Relaxed structures from a DFT study of Nb on Y's site in Y3Al5O12 (Ia-3d)

They can include metastable forms and reference structures, such as a clean host or a free molecule. Learned potentials proposed many of the starting structures, and made any amorphous part.

A periodic cell (Al20NbO48Y11, charge +2), relaxed in DD-RSH-CAM with forces of up to 0.14 eV/Å left:
80
Lattice="6.0052 6.0052 -6.0052 6.0052 6.0052 6.0052 6.0052 -6.0052 -6.0052" pbc="T T T"
O 11.841 0.47 -10.14
Al 10.537 -0.001 -9.011
Al 9.024 2.999 -9
O 13.18 2.231 -8.653
O 9.409 1.201 -8.421
Al 11.998 2.958 -7.506
O 8.432 3.38 -7.199
O 7.785 -0.361 -6.591
O 6.598 -4.228 -6.351
O 12.589 4.192 -6.386
O 11.431 1.772 -6.349
Al 8.999 -1.501 -6
Al 12.016 0.014 -5.993
Y 8.996 1.5 -6.01
Al 9.023 4.499 -5.963
Y 15.005 4.502 -6.008
Al 11.997 5.994 -6.005
O 6.584 1.813 -5.627
O 10.229 -0.366 -5.448
O 13.791 6.364 -5.424
O 7.842 5.645 -5.233
O 8.419 -2.661 -4.785
O 14.437 2.621 -4.819
O 9.591 3.342 -4.778
Y 6.019 -2.949 -4.524
Y 12.025 3.002 -4.504
Al 5.993 3.051 -4.51
O 6.359 -0.6 -4.22
O 12.404 0.572 -4.23
O 11.613 5.414 -4.207
O 8.619 1.224 -3.579
O 15.413 4.803 -3.597
O 9.18 7.132 -3.476
O 4.824 2.423 -3.359
O 7.172 3.791 -3.361
O 13.235 8.423 -3.366
Al 8.998 -2.988 -2.989
Y 4.503 0 -3.005
Al 7.489 0.001 -3.006
Y 10.512 -0.002 -3.005
Al 3.019 3.004 -3.016
Al 9.006 2.986 -3.02
Nb 7.509 5.997 -3.002
Al 10.485 6.004 -3.005
Y 13.511 6.005 -3.004
O 4.823 -2.422 -2.652
O 10.793 2.441 -2.639
O 13.236 3.587 -2.645
O 9.187 4.869 -2.534
O 8.62 -1.221 -2.432
O 2.651 1.215 -2.406
O 5.83 5.532 -1.872
O 6.36 0.599 -1.789
O 11.611 6.596 -1.803
Y 6.015 2.945 -1.488
Al 12.022 2.994 -1.505
Y 12.023 9.005 -1.505
O 8.418 2.659 -1.227
O 3.618 3.394 -1.215
O 9.591 8.667 -1.234
O 7.845 6.36 -0.792
O 4.189 -0.356 -0.584
O 10.23 0.364 -0.562
O 11.397 4.214 -0.394
Y 2.992 1.516 -0.059
Al 9.023 7.509 -0.051
Al 9.001 1.498 -0.012
Al 11.997 6.015 -0.005
Y 9 4.487 0.054
O 6.597 4.225 0.339
O 11.43 10.238 0.337
O 5.391 1.79 0.389
O 10.192 6.358 0.578
O 9.624 2.609 1.209
Al 6.015 3.01 1.5
O 8.656 4.788 2.399
O 4.785 3.561 2.634
Al 7.527 6.005 2.998
O 6.397 5.431 4.221
Al 6.017 5.988 5.986

A periodic cell (Al20NbO48Y11, charge +1, net moment 1 μB), relaxed in DD-RSH-CAM:
80
Lattice="6.0052 6.0052 -6.0052 6.0052 6.0052 6.0052 6.0052 -6.0052 -6.0052" pbc="T T T"
O 11.778 0.509 -10.156
Al 10.53 -0.001 -9.01
Al 15.001 2.998 -8.997
O 13.201 2.289 -8.638
O 9.392 1.204 -8.425
Al 12.007 2.971 -7.504
O 8.427 3.373 -7.206
O 7.792 -0.364 -6.592
O 6.596 -4.224 -6.359
O 11.423 1.781 -6.354
O 12.594 4.2 -6.379
Al 9.005 -1.504 -6.003
Y 9.005 1.499 -6.01
Al 9.014 4.498 -5.977
Y 15.01 4.505 -6.006
Al 6.02 5.991 -6.004
O 6.589 1.804 -5.637
O 10.229 -0.367 -5.443
O 13.797 6.367 -5.424
O 7.82 5.632 -5.295
O 8.42 -2.653 -4.788
O 14.433 2.63 -4.81
O 9.598 3.348 -4.788
Y 6.024 -2.994 -4.507
Al 6.002 3.034 -4.512
Y 12.016 3.004 -4.507
O 6.362 -0.598 -4.218
O 12.392 0.577 -4.225
O 11.629 5.419 -4.21
O 8.629 1.219 -3.585
O 15.398 4.8 -3.592
O 9.243 7.15 -3.515
O 4.817 2.422 -3.363
O 7.195 3.718 -3.377
O 13.229 8.423 -3.368
Al 3.014 -3.003 -3.003
Y 4.506 -0.001 -3.006
Al 7.495 -0.001 -3.005
Y 10.509 -0.001 -3.006
Al 3.014 3.002 -3.009
Al 8.997 3.006 -3.019
Nb 7.508 6.003 -3.005
Al 10.491 6.004 -3.005
Y 13.514 6.005 -3.006
O 4.816 -2.423 -2.648
O 10.793 2.437 -2.641
O 13.229 3.586 -2.643
O 9.244 4.857 -2.495
O 8.629 -1.22 -2.426
O 2.649 1.211 -2.408
O 5.772 5.494 -1.859
O 6.361 0.597 -1.793
O 11.629 6.59 -1.801
Y 6.025 2.992 -1.502
Al 12.017 2.997 -1.503
Y 12.016 9.005 -1.506
O 8.42 2.65 -1.223
O 3.611 3.376 -1.21
O 9.598 8.662 -1.223
O 7.821 6.376 -0.719
O 4.195 -0.358 -0.583
O 10.229 0.365 -0.568
O 11.405 4.208 -0.377
Al 5.997 -0.004 -0.003
Y 2.986 1.502 -0.013
Al 9.005 1.502 -0.008
Y 8.991 4.502 0.007
Al 6.019 6.018 -0.007
Al 12.003 6.008 -0.003
Al 9.014 7.511 -0.035
O 6.597 4.222 0.348
O 11.423 10.227 0.342
O 5.399 1.795 0.372
O 10.2 6.362 0.577
O 9.617 2.627 1.204
Al 6.011 3.007 1.497
O 8.655 4.792 2.402
O 4.787 3.566 2.635
Al 7.521 6.004 2.999
O 6.386 5.426 4.218

A periodic cell (Al20NbO48Y11, net moment 2 μB), relaxed in DD-RSH-CAM with forces of up to 0.19 eV/Å left:
80
Lattice="6.0052 6.0052 -6.0052 6.0052 6.0052 6.0052 6.0052 -6.0052 -6.0052" pbc="T T T"
O 11.693 0.619 -10.183
Al 10.533 -0.001 -9.011
O 13.238 2.367 -8.639
O 9.382 1.203 -8.42
Al 12.02 2.978 -7.511
O 8.425 3.365 -7.206
O 7.799 -0.36 -6.596
O 6.606 -4.217 -6.372
O 11.417 1.782 -6.37
O 12.597 4.199 -6.372
Al 9.005 -1.504 -6.009
Y 9.007 1.5 -6.011
Al 9.001 4.503 -5.985
Y 15.015 4.501 -6.005
Al 6.013 6.005 -5.992
O 6.592 1.804 -5.643
O 10.224 -0.366 -5.436
O 7.783 5.631 -5.372
O 13.805 6.363 -5.421
O 8.411 -2.639 -4.795
O 14.429 2.638 -4.81
O 9.604 3.364 -4.788
Y 6.014 -3.019 -4.508
Al 6.014 3.025 -4.505
Y 12.014 3.005 -4.502
O 6.364 -0.581 -4.216
O 12.378 0.586 -4.218
O 11.638 5.413 -4.21
O 8.646 1.211 -3.591
O 15.386 4.801 -3.596
O 9.329 7.176 -3.625
O 4.813 2.424 -3.364
O 7.234 3.638 -3.378
O 13.222 8.418 -3.366
Al 3.01 -3.005 -3.004
Y 4.502 0 -3.007
Al 7.505 0 -3.006
Y 10.514 -0.001 -3.005
Al 3.01 3.003 -3.007
Al 9.005 3.019 -3.004
Nb 7.508 6.004 -3.005
Al 10.49 6.004 -3.005
Y 13.51 6.003 -3.005
Al 9.004 8.99 -3.007
O 4.813 -2.426 -2.647
O 10.797 2.429 -2.638
O 13.223 3.591 -2.645
O 8.645 -1.212 -2.419
O 2.646 1.211 -2.424
O 9.328 4.833 -2.386
O 6.365 0.579 -1.794
O 5.687 5.385 -1.833
O 11.639 6.597 -1.801
Y 6.013 3.017 -1.508
Al 12.016 3.003 -1.501
Y 12.013 9.005 -1.503
O 8.41 2.638 -1.216
O 3.587 3.363 -1.21
O 9.604 8.645 -1.224
O 4.198 -0.361 -0.581
O 10.224 0.364 -0.574
O 7.782 6.379 -0.64
O 11.429 4.209 -0.364
Al 6 -0.002 -0.001
Y 2.996 1.499 0.011
Al 9.006 1.503 -0.002
Y 9.004 4.508 -0.017
Al 6.012 6.004 -0.019
Al 12.005 6.006 -0.004
Al 9.002 7.506 -0.026
O 5.424 1.795 0.357
O 6.607 4.214 0.36
O 11.417 10.227 0.36
O 10.203 6.365 0.575
O 9.591 2.641 1.204
Al 6.01 3.001 1.495
O 8.65 4.792 2.419
O 4.793 3.574 2.633
Al 7.511 6.005 2.999
O 6.372 5.417 4.212

A periodic cell (Al20NbO48Y11, charge -1, net moment 1 μB), relaxed in DD-RSH-CAM with forces of up to 0.10 eV/Å left:
80
Lattice="6.0052 6.0052 -6.0052 6.0052 6.0052 6.0052 6.0052 -6.0052 -6.0052" pbc="T T T"
O 11.621 0.622 -10.22
Al 10.526 -0.001 -9.011
O 13.251 2.426 -8.607
O 9.372 1.208 -8.429
Al 12.02 2.992 -7.5
O 8.427 3.352 -7.215
O 7.805 -0.362 -6.599
O 6.604 -4.228 -6.386
O 11.404 1.792 -6.367
O 12.595 4.208 -6.359
Al 9.006 -1.509 -6.008
Al 12.013 0.006 -6.026
Y 9.011 1.493 -6.009
Al 9.001 4.493 -5.999
Y 15.018 4.508 -6.007
Al 6.008 5.998 -5.99
O 6.59 1.795 -5.657
O 10.219 -0.371 -5.422
O 7.77 5.6 -5.431
O 13.81 6.365 -5.418
O 8.412 -2.626 -4.783
O 14.431 2.651 -4.801
O 9.617 3.361 -4.798
Y 6.043 -3.078 -4.49
Al 6.014 3.011 -4.517
Y 12.01 3.002 -4.499
O 6.37 -0.57 -4.214
O 12.367 0.596 -4.209
O 11.65 5.423 -4.214
O 8.654 1.203 -3.603
O 15.376 4.797 -3.588
O 9.401 7.213 -3.628
O 4.809 2.429 -3.369
O 7.246 3.578 -3.41
O 13.216 8.417 -3.366
Y 4.503 0 -3.007
Al 7.511 -0.001 -3.006
Y 10.509 0 -3.006
Al 3.01 2.998 -2.992
Al 9.008 3.02 -3.012
Nb 7.508 6.003 -3.004
Al 10.496 6.004 -3.005
Y 13.513 6.004 -3.004
Al 9.008 8.988 -2.999
O 4.81 -2.431 -2.642
O 10.802 2.415 -2.636
O 13.217 3.593 -2.645
O 8.654 -1.205 -2.408
O 2.641 1.209 -2.436
O 9.401 4.795 -2.383
O 6.37 0.567 -1.797
O 5.615 5.382 -1.796
O 11.65 6.587 -1.797
Al 12.015 3.003 -1.498
Y 6.042 3.077 -1.525
Y 12.009 9.006 -1.508
O 8.412 2.625 -1.227
O 3.571 3.35 -1.201
O 9.617 8.647 -1.214
O 4.202 -0.365 -0.576
O 10.219 0.368 -0.589
O 7.77 6.41 -0.58
O 11.445 4.201 -0.352
Y 8.975 4.526 -0.078
Al 6.001 0.013 -0.007
Al 9.007 1.507 -0.003
Al 12.006 5.991 0.001
Al 9.002 7.516 -0.012
Y 2.968 1.481 0.072
O 5.44 1.803 0.345
O 6.605 4.225 0.373
O 11.404 10.217 0.357
O 10.208 6.369 0.571
O 9.575 2.653 1.195
Al 6.009 3.001 1.491
O 8.645 4.794 2.43
O 4.798 3.588 2.631
Al 9.015 3.005 2.986
Al 7.505 6.005 2.999
O 6.362 5.407 4.203

A periodic cell (Al20NbO48Y11, charge -2), relaxed in DD-RSH-CAM with forces of up to 0.11 eV/Å left:
80
Lattice="6.0052 6.0052 -6.0052 6.0052 6.0052 6.0052 6.0052 -6.0052 -6.0052" pbc="T T T"
O 11.626 0.67 -10.227
Al 10.55 0.016 -9.021
O 13.255 2.494 -8.621
O 9.374 1.22 -8.443
Al 12.024 3.003 -7.506
O 8.429 3.352 -7.214
O 7.812 -0.345 -6.61
O 6.615 -4.214 -6.392
O 11.39 1.813 -6.365
O 12.605 4.211 -6.355
Al 9.01 -1.496 -6.014
Al 11.996 0.018 -6.001
Y 9.023 1.503 -6.016
Al 9.01 4.501 -6.004
Y 15.031 4.511 -6.015
Al 6.028 6.009 -5.97
O 6.585 1.797 -5.67
O 7.778 5.613 -5.487
O 10.209 -0.361 -5.391
O 13.824 6.365 -5.415
O 8.418 -2.616 -4.795
O 14.449 2.665 -4.801
O 9.646 3.36 -4.816
Y 6.027 -3.053 -4.491
Al 6.029 3.016 -4.519
Y 12.013 3.01 -4.507
O 6.377 -0.557 -4.227
O 12.365 0.618 -4.196
O 11.661 5.44 -4.224
O 9.407 7.223 -3.673
O 8.673 1.191 -3.623
O 15.39 4.812 -3.596
O 7.309 3.522 -3.45
O 4.825 2.446 -3.371
O 13.217 8.417 -3.363
Y 4.511 0.015 -3.019
Al 7.523 -0.001 -3.012
Y 10.519 -0.003 -3.001
Al 3.031 3.015 -2.995
Al 9.04 2.995 -3.022
Al 10.485 6.017 -3.02
Y 13.521 6.013 -3.011
Al 9.001 8.974 -3.008
Nb 7.515 5.808 -2.815
O 13.224 3.606 -2.659
O 4.806 -2.415 -2.641
O 10.828 2.385 -2.643
O 8.671 -1.194 -2.406
O 2.647 1.223 -2.446
O 9.494 4.721 -2.399
O 6.381 0.544 -1.805
O 11.65 6.597 -1.811
O 5.536 5.399 -1.721
Al 12.027 3.009 -1.508
Y 6.119 3.162 -1.537
Y 12.01 9.017 -1.51
O 8.439 2.57 -1.244
O 3.553 3.36 -1.206
O 9.619 8.65 -1.215
O 4.216 -0.363 -0.587
O 10.236 0.364 -0.58
O 7.722 6.452 -0.527
O 11.477 4.207 -0.36
Y 8.91 4.538 -0.163
Al 6.012 0.024 -0.019
Al 9.029 1.503 0.007
Al 11.999 5.996 -0.014
Al 9 7.52 -0.015
Y 2.997 1.487 0.05
O 5.458 1.814 0.327
O 6.592 4.244 0.429
O 11.415 10.22 0.356
O 10.204 6.372 0.555
O 9.572 2.675 1.187
Al 6.002 2.995 1.498
O 8.648 4.806 2.456
O 4.794 3.583 2.638
Al 9.018 3.021 2.977
Al 7.507 6.014 3.002
O 6.362 5.409 4.198
